formula & space group & system & functional & remark & lowest direct r2SCAN+G0W0 bandgap [eV] & offset of the smallest direct gap above the band gap in G0W0 starting from r2SCAN [eV] & expt. \\
\hline
TlLuSe2 & R-3m & start: r²SCAN & G₀W₀@r²SCAN & - & 2.95 & 1.07 & - \\
LuHfNbO6 & Cm & - & G₀W₀@r²SCAN & - & 4.70 & 0.19 & - \\
TbH2Br & R-3m & - & G₀W₀@r²SCAN & 4f levels left out & 3.57 & 0.28 & - \\
K3InP2 & Ibam & start: r²SCAN & G₀W₀@r²SCAN & - & 1.79 & 0.00 & - \\
Cs2ZrF6 (caesium hexafluorozirconate) & Fm-3m & - & G₀W₀@r²SCAN & - & 11.44 & 0.00 & - \\
Si2O3(OH)2 & C2 & start: r²SCAN & G₀W₀@r²SCAN & - & 9.64 & 0.03 & - \\
Sr2AlAsO6 & Fm-3m & - & G₀W₀@r²SCAN & - & 4.19 & 0.00 & - \\
CsIrS2 & R-3m & start: r²SCAN & G₀W₀@r²SCAN & - & 2.31 & 0.21 & - \\
AgHgSBr & Pmc21 & start: r²SCAN & G₀W₀@r²SCAN & - & 3.00 & 0.14 & - \\
Ca3In2As4 & Pnnm & start: r²SCAN & G₀W₀@r²SCAN & - & 1.07 & 0.00 & - \\
Na3VO4 & Pmn21 & start: r²SCAN & G₀W₀@r²SCAN & - & 7.01 & 0.06 & - \\
Ca3AsCl3 & Pm-3m & - & G₀W₀@r²SCAN & - & 3.91 & 0.00 & - \\
B9O & C2/m & start: r²SCAN & G₀W₀@r²SCAN & - & 3.66 & 0.14 & - \\
LiBePO4 (lithium beryllium phosphate) & Pna21 & - & G₀W₀@r²SCAN & - & 10.36 & 0.06 & - \\
rhombohedral caesium germanium chloride & R3m & start: r²SCAN & G₀W₀@r²SCAN & - & 3.39 & 0.00 & - \\
Lu2Si2O7 & C2/m & - & G₀W₀@r²SCAN & - & 7.60 & 0.00 & optical gap = 7.15 eV (10 K, exciton peak in synchrotron VUV luminescence excitation) \\